First-principles data

In experiments on unstrained PtNi3 (Cu3Au type, Pm-3m), the saturation moment per atom is 0.415 μB (0 K, ordered state). When L12 PtNi3 (lattice parameters set to PtCu3 values) is calculated with GGA-PBE, the net magnetization is 0.6 μB/atom. We ran DFT-LDA on Ag2CoSnO4 (#12) (ferromagnetic (010) planes stacked antiferromagnetically) (remark: doubtful: it includes the strain energy of another functional's geometry) and found that its energy difference ΔE relative to the calculation started from ferromagnetic (FM) order is 0.73 meV per Co atom. When rutile-type RuO2 (+0.5% strain applied along the [001] axis) is calculated with GFN1-xTB (tight binding), the energy relative to the unstrained structure is 0.137 meV/atom and the uniaxial stress (tension positive) is 1.282 GPa. We ran MACE-MPA-0 (machine-learned potential) on Zn2SiO4 phase II (+3.6% strain applied along the [001] axis) and found that its energy relative to the unstrained structure is 3.864 meV/atom and its uniaxial stress (tension positive) is 2.917 GPa. Experiment gives unstrained GeO2 (P42/mnm) a volume of 9.26 Å³/atom (diffraction). We ran GGA-PBE on rutile GeO2 (#136) (biaxial ε∥ = +0.75%, (001) plane) and found that its volume is 10 Å3/atom. We ran GGA-PBEsol on c-Na3SbS4 (-2% strain applied along the [111] axis) and found that its energy relative to the unstrained structure is 0.340 meV/atom and its uniaxial stress (tension positive) is -0.263 GPa. When alpha-Ti (#194) (biaxial ε∥ = -2.4%, (0001) plane) is calculated with GGA-PBE (remark: without LO-TO splitting), the highest-frequency Γ mode without LO–TO splitting is 194 1/cm. We ran MACE-MPA-0 (machine-learned potential) on CaGdCuO4 (#107) and found that its bulk modulus B0 is 152 GPa. When ordered GaAs0.6Sb0.4 (#8) is calculated with GGA-PBE, the unit-cell parameter a is 13.92 angstrom, the lattice parameter b is 4.209 angstrom, the c is 10.30 angstrom, the crystal density is 5.163 g/cm^3, the mean nearest-neighbour distance is 2.536 angstrom and the β angle of the conventional unit cell is 119.5 °. When LiCa4GaAs4 (#8) is calculated with GGA-PBE (remark: doubtful: the gap is so narrow that the bands may be inverted), the hole effective mass (harmonic mean over directions) is 0.265 m0. We ran GGA-PBE on paraelectric SnPS3 (biaxial ε∥ = -0.75%, (001) plane) and found that its energy relative to the unstrained structure is 0.331 meV/atom and its average in-plane normal stress (+ tensile, − compressive) is -0.255 GPa. In experiments on GaAs (F-43m) at ambient pressure, the highest zone-centre phonon is 268.2 cm⁻¹ (far-infrared ellipsometry). We ran PET-OMat-S (machine-learned potential) on SC16 GaAs (under 1 GPa pressure) (remark: without LO-TO splitting) and found that its highest-frequency Γ mode without LO–TO splitting is 240 1/cm.